Computed values

r²SCAN run on hexagonal AuHf₂N (P6₃/mmc), S in an interstitial position finished: relaxation volume of one S interstitial = 13.2 Å³, change in total magnetization of the cell upon insertion of one S atom = 0.00 μB
r²SCANh run on tetragonal B₁₆BiAs₈P₇ (I4̄) finished: volume per atom = 13.0 Å³/atom
r²SCANh run on tetragonal Sn₁₅Mg₁₆SiP₃₂ (I4̄) finished: enthalpy of formation = -0.43 eV per atom
r²SCAN run on ScMnSi (P-62m), (21-31) surface finished: specific surface energy = 1.72 J m-2
r²SCAN+U run on orthorhombic Mn₃SiO₄F₂ (Pnma) finished: bulk elastic modulus = 117 GPa
r²SCAN run on cubic Ti₄ON₃(100) surface (Pm3̄m) finished: specific surface energy = 1.40 J m-2
r²SCAN+U run on NaFe(TeO3)2 (Pbca) finished: ρ = 5.14 g/cc, energy relative to competing phases = -9 meV/atom
r²SCAN run on Ba7SrAl16O32 (P1) finished: bulk elastic modulus = 91 GPa
r²SCAN+U run on triclinic Ti₈Ga₇AsF₄₈ (P1̄) finished: volume per atom = 12.7 Å³/atom
r²SCAN+rVV10, without spin-orbit coupling, over all directions run on CdAlSbTe (Pmn21) finished: electron effective mass = 0.11 mₑ
HSE06 run on baddeleyite-type TaON finished: calculated smallest direct band-gap energy E_g,dir = 3.36 eV, calculated E_g^SOC = 3.12 eV [observed: smallest direct gap = 2.67 eV (powder, optical), band gap = 2.5 eV (approximate value)]
r²SCAN+U run on rhombohedral MoYF₆ (R3̄) finished: enthalpy of formation = -3.60 eV per atom
r²SCAN+rVV10 run on rhombohedral Sb₄Te₃Se₃ (R3m) finished: enthalpy of formation = -0.21 eV per atom
r²SCAN+rVV10 run on Hg2CdZnS4 (I-4) finished: ρ = 6.19 g/cc, energy relative to competing phases = 28 meV/atom, E_coh per atom = 2.63 eV per atom
r²SCAN run on CaPd4Ga6 (P-6m2), (21-30) surface finished: specific surface energy = 1.05 J m-2
r²SCAN+rVV10 run on B1 YN finished: enthalpy of formation = -2.04 eV per atom [observed: formation enthalpy = -299.2 kJ/mol, or -1.551 eV/atom (cubic, 298 K)]
r²SCAN run on Ti10GeSb6 (P-31m), (11-20) surface finished: work function = 4.29 eV
r²SCAN run on orthorhombic PtHoGe (Pnma) finished: ρ = 12.57 g/cc, energy relative to competing phases = 6 meV/atom, DOS(E_F) = 0.38 per eV per atom
r²SCAN run on monoclinic In₁₅Ag₁₆SbSe₁₆S₁₆(021) surface (C2) finished: specific surface energy = 0.38 J m-2
r²SCAN run on CaSn2O3 (Pnma) finished: total magnetic moment per atom = 0.00 Bohr magnetons per atom
r²SCAN run on CaRh3Si2 (Imma), (101) surface finished: work function = 4.39 eV
r²SCAN+rVV10 run on monoclinic Au₂Pd (C2/m) finished: ρ = 16.97 g/cc, energy relative to competing phases = 4 meV/atom, E_coh per atom = 4.12 eV per atom, DOS(E_F) = 0.31 per eV per atom
r²SCAN run on MnPt6Cu (Fm-3m), (111) surface finished: r2SCAN energy change on adsorption of CH₄ without dissociation = -0.08 eV
r²SCAN run on MnIr2 (I4/mmm) finished: shear modulus G = 164 GPa, Young's modulus = 397 GPa
r²SCAN+rVV10 run on monoclinic PSe(304) surface (P2₁/c) finished: specific surface energy = 0.15 J m-2
r²SCAN run on hexagonal Al₆MnSi₂(101̄0) surface (P6̄2m) finished: specific surface energy = 0.76 J m-2
r²SCAN run on Li6Si (R-3m) finished: ρ = 0.99 g/cc, energy relative to competing phases = 23 meV/atom, E_coh per atom = 2.17 eV per atom, DOS(E_F) = 0.26 per eV per atom
r²SCAN+rVV10 run on A15 Nb3Sn (Pm-3n), (100) surface finished: work function = 3.95 eV
r²SCAN run on Zn3Ta2O8 (C2/c) finished: r2SCAN electronic dielectric constant = 4.15
PBEsol run on Nb12InSn3 (Pmmm) finished: ρ = 9.05 g/cc, energy relative to competing phases = 10 meV/atom, DOS(E_F) = 1.67 per eV per atom
r²SCAN run on tetragonal BiBa₂F₂(102) surface (I4/mmm) finished: specific surface energy = 0.44 J m-2
r²SCAN+U run on pyroxmangite (MnSiO₃), neutral missing O atom, O-rich finished: formation energy E_f = 5.45 eV